DFT results

Formula; Space group; System; Functional; Remark; E_form [eV atom⁻¹]; experiment
Th3B2C3; P2/m, no. 10; -; SevenNet-l3i5 (machine-learned potential); -; -0.47; -
InGaAl2Se6; R3; -; PBEsol; -; -0.62; -
Ta2GaAg5; P-4m2, no. 115; -; PBE; -; 0.36; -
LiAg3; Imm2, no. 44; -; PBE; -; -0.12; -
ordered CdS0.6Se0.4; R3m, no. 160; -; PET-OMat-S (machine-learned potential); -; -0.63; -
HfScB4; Immm; -; PBEsol; -; -1.01; -
HfSnSeSTe2; -; 2D sheet; PET-OMat-S (machine-learned potential); -; -0.62; -
MgZn3O4; Amm2; -; SevenNet-l3i5 (machine-learned potential); -; -1.73; -
alpha-trisilicon tetranitride; P31c, no. 159; -; r2SCAN; doubtful: it includes the strain energy of another functional's geometry; -1.32; formation enthalpy = -828.7 kJ/mol, or -1.227 eV/atom (powder, 298.15 K, fluorine combustion calorimetry)
HfZrTi4N6; C2, no. 5; -; PBEsol; -; -1.92; -
Mg4I5Br3; Cm; -; rSCAN; doubtful: it includes the strain energy of another functional's geometry; -1.53; -
ordered Hf0.5Zr0.5; P-3m1, no. 164; -; PET-OMAD-S (machine-learned potential); -; 0.00; -
Bi2Sb2SeTe5; Pm; -; r²SCAN+D4; doubtful: it includes the strain energy of another functional's geometry; -0.22; -
AuCu3Sn4; Cmce, no. 64; -; PBEsol; -; -0.10; -
ordered GeS0.5Se0.5; P21/m, no. 11; 2D sheet, 1-layer; PET-OMat-S (machine-learned potential); doubtful: it includes the strain energy of another functional's geometry; -0.21; -
TiSnSSe3; Pm, no. 6; 2D sheet, 1-layer; PBE; doubtful: it includes the strain energy of another functional's geometry; -0.71; -